Simulation summary

With MACE-MPA-0+D3(BJ) (machine-learned potential), we obtain for the tungsten sulfide WS2 in P63/mmc, No. 194 (under an applied pressure of 1 GPa) a volume of 17.6 Å³ per atom. Experiment gives WS2 (P63/mmc) at ambient pressure a volume of 17.68 Å³/atom (diffraction).